Computed values

GaAlO₃ (space group R-3, rhombohedral) / GGA-PBEsol / calculated direct band gap 3.888 eV [observed: GaAlO3 (alloy, R-3c): band gap 6.45 eV (film, XPS energy-loss onset)]
B1 yttrium nitride (001) surface, 14.6 Å thick / r2SCAN meta-GGA / calculated direct band gap 0.597 eV [observed: bulk YN (Fm-3m): smallest direct gap 1.45 eV (powder, optical absorption edge)]
SiSn (0001) surface (space group P6₃/mmc, hexagonal), 13.8 Å slab, dangling bonds saturated with H / HSE06@PBE / calculated direct band gap 1.041 eV
GaAl2P2As (space group P3m1), (11-20) surface, 7.8 Å film / HSE06@PBE / calculated direct band gap 2.170 eV
KO₃Br (11-20) surface (space group R3m, rhombohedral), 17.8 Å thick / r²SCAN+D3(BJ)-ATM / calculated direct band gap 4.311 eV
wurtzite aluminum arsenide (11-20) surface (space group P6₃mc, hexagonal), 10.0 Å thick / PBE0@PBE / calculated direct band gap 3.057 eV [observed: bulk AlAs (zincblende, F-43m): smallest direct gap 3.14 eV (300 K, transmission)]
Al₂Si₂O₇ (space group C2/c, monoclinic) / HSE06@PBE / calculated direct band gap 7.113 eV
HfO2 (space group Pca21), (100) surface, 10.4 Å film / DFT-LDA (remark: doubtful: a label or description may not fit the structure that was computed) / calculated direct band gap 4.100 eV [observed: bulk HfO2 (phase not stated): smallest direct gap 5.9 eV]
TiSiC₂ (11-20) surface (space group P3m1, trigonal), 4.9 Å thick / HSEsol / calculated direct band gap 1.282 eV
β-gallium(III) selenide (space group Cc, monoclinic) / HSE06@PBE / calculated direct band gap 1.803 eV [observed: band gap 1.98 eV (β, 300 K, electrical)]
InGaS₂ (space group R3m, rhombohedral) / GGA-PBEsol / calculated direct band gap 0.767 eV
MgScGaO4 (space group R3m), (11-20) surface, 8.2 Å film / DFT-LDA (remark: doubtful: the cells may differ in a second way, such as a distortion that only some of them made, so their differences needn't come from the stated change) / calculated direct band gap 3.048 eV
GaAlSb₂ (space group Pmc2₁, orthorhombic) / HSE06@PBE / calculated direct band gap 1.044 eV
Nb4SiTe4 (space group Pbam), sheet, 2 layers / HSE06 hybrid DFT (remark: doubtful: the step to a band edge, which was taken from another method's bands, may not hold here) / calculated direct band gap 0.221 eV
Ge₄S₃Se₅ (space group C2, monoclinic) / HSE06@PBE / calculated direct band gap 2.779 eV
LaBiOSe₂ (101) surface (space group P4/nmm, tetragonal), 7.9 Å thick / HSE06@PBE / calculated direct band gap 0.830 eV